Experiment gives CsI (Pm-3m) a band gap of 6.37 eV, a band gap of 6.2 eV and a density of 4.51 g/cm³ (cubic, 298 K). CsCl-type CsI (space group Pm-3m) was studied in r2SCANh, where its calculated min. direct gap equals 5.13 eV, its calculated band gap including spin-orbit coupling equals 4.80 eV, its density ρ equals 4.38 g/cm3 and its energy relative to competing phases equals -271 meV per atom. SrNi4O8 (strontium nickel oxide) (space group R-3m) was studied in hybrid DFT (HSE06), where its calculated min. direct gap equals 1.71 eV, its density ρ equals 4.54 g/cm3 and its energy relative to competing phases equals 99 meV per atom. Within hybrid DFT (HSE06), Ag4WO5 (silver tungsten oxide) (space group I-4) is found to have a calculated min. direct gap of 2.39 eV, a calculated band gap including spin-orbit coupling of 2.29 eV, a density ρ of 6.15 g/cm3 and an energy relative to competing phases of 17 meV per atom. Within r2SCAN+rVV10, Y2ZrGeTe6 (space group Fdd2) is found to have a calculated min. direct gap of 0.85 eV. B2O3 (space group I213) was studied in DFT (r2SCAN), where its calculated min. direct gap equals 7.85 eV. Within hybrid DFT (HSE06), Zn3TeO6 (space group C2/c) is found to have a calculated min. direct gap of 3.52 eV. RbSrI3 (rubidium strontium iodide) (space group Cmcm) was studied in hybrid DFT (HSE06), where its calculated min. direct gap equals 4.84 eV. Within r2SCAN+U, BiFe2SbO8 (space group Imm2) is found to have a calculated min. direct gap of 0.59 eV.